First-principles data

C₂SiZr in P3m1, Sc_Zr (site 1 of 2), on 1 of 8 sublattice sites
functional: DFT (PBEsol)
substitution energy: 0.78 eV

RhO2 in P42/mnm, (001) surface, 7.8 Å film
functional: DFT (PBEsol)
density of states within about 0.2 eV of the Fermi level: 0.897 states/eV per atom

orthorhombic tungsten semicarbide, Cl_C, on 1 of 8 sublattice sites
functional: DFT-LDA
density of states within about 0.4 eV of the Fermi level: 0.491 states/eV per atom

Ag₉BiGaIn in P3, Agᵢ⁰, simulation box of 36 atoms
functional: DFT (PBE)
density of states within about 0.4 eV of the Fermi level: 0.293 states/eV per atom

C₂N₂Nb₃Ta in Pmm2, O_N (next to 6 Nb), with 25% oxygen
functional: DFT (PBEsol)
density of states within about 0.4 eV of the Fermi level: 0.452 states/eV per atom

S₆Sn₂Zr, Sb_Sn in a sheet, on 1 of 6 sublattice sites
functional: HSE06 hybrid DFT
electron affinity: 5.78 eV

marcasite FeTe2 in Pnnm, (010) surface, 9.4 Å film
functional: SevenNet-0 (machine-learned potential)
surface energy: 0.57 J/m2

chromium tetraboride in Immm, (110) facet, d_slab = 4.8 Å
functional: r²SCAN+rVV10
remark: doubtful
density of states within about 0.2 eV of the Fermi level: 0.490 states/eV per atom

germanium monosulfide in R3m, (112̄0) facet, d_slab = 9.4 Å
functional: DFT (PBE)
ionization potential: 4.97 eV
experiment: GeS (orthorhombic layered, Pnma): ionisation energy = 5.74 eV (XPS)

CoNiPt₂ in Pmmm, (110) facet, d_slab = 8.7 Å
functional: DFT (PBE)
surface energy: 1.70 J/m2

AlAs₃Ga₄P₂ in Cm
functional: PBE0
calculated band gap: 2.69 eV

LaNiBN in P4/nmm, (001) surface, 14.9 Å film
functional: PET-OMat-S (machine-learned potential)
surface energy: 0.74 J/m2

tin diiodide in R3̄m
functional: DFT-LDA
bulk modulus: 17 GPa

Bi₂GeTe₄, Cd_Bi (site 2 of 2) in a sheet, on 1 of 8 sublattice sites
functional: DFT (PBEsol)
substitution energy: 0.11 eV

lead(II) sulfite in P2₁/m
functional: DFT (PBEsol)
formation energy: -1.39 eV/atom
experiment: PbSO3 (phase not stated): formation enthalpy = -669.9 kJ/mol (298 K)

TlGaSSe in P3m1, I substituting for Se (next to 3 Ga), 1 in 8
functional: DFT-LDA
remark: doubtful: it includes the strain energy of another functional's geometry
substitution energy: 0.67 eV